| Formula | Space group | Case | measured | Method | Result |
|---|---|---|---|---|---|
| thulium monosulphide | Fm-3m, No. 225 | - | - | GGA-PBE | formation energy -1.94 eV/atom |
| LiSc(CO3)2 | R-3 | - | - | HSE06 hybrid DFT | static dielectric constant 11.6 |
| Cu3HgS3 | P-4m2, No. 115 | spin-paired calculation | - | r2SCAN meta-GGA | formation energy -0.21 eV/atom |
| C2N2S4 | C2, No. 5 | - | - | HSE06 hybrid DFT | calculated least direct gap 3.61 eV |
| LiCa | Pm-3m, No. 221 | - | - | GGA-PBE | density 1.24 g/cm³; energy above competing phases 25 meV/atom; cohesive energy 1.75 eV/atom; states at Fermi level 0.92 per eV per atom |
| BaErFe4O7 | C2, No. 5 | - | - | r2SCAN+U | density 6.00 g/cm³; energy above competing phases 42 meV/atom |
| halite (common salt) | - | - | band gap 8.5 eV | r2SCAN meta-GGA | calculated least direct gap 5.97 eV |
| BeHPO4·5H2O | P1, No. 1 | - | - | r2SCAN+rVV10 | density 1.50 g/cm³; energy above competing phases 14 meV/atom; cohesive energy 4.13 eV/atom |
| platinic oxide | P-3m1, No. 164 | - | PtO2 (hexagonal, P63/mmc): density 10.2 g/cm³ | GGA-PBE | density 8.53 g/cm³; energy above competing phases -125 meV/atom; cohesive energy 4.41 eV/atom |
| CePt2Si2 | P4/nmm, No. 129 | - | - | r2SCAN meta-GGA | formation energy -1.18 eV/atom |
| diiridium trisulfide | R-3c, No. 167 | - | - | r2SCAN meta-GGA | net magnetic moment 0.00 μB/atom |
| K2FeCl5 | P4/mmm, No. 123 | - | - | r2SCAN+U | calculated band gap 2.06 eV |
| SiS2 | I-42d | - | - | HSE06 hybrid DFT | calculated least direct gap 2.72 eV |
| LuPt4Si2 | P42/mnm, No. 136 | - | - | GGA-PBE | formation energy -0.91 eV/atom |
| RhAuSnBi3 | Cm, No. 8 | - | - | r2SCAN meta-GGA | bulk modulus 59 GPa |
| Fe2O(AsO4) | C2/c, No. 15 | - | - | HSE06 hybrid DFT | net magnetic moment 0.00 μB/atom |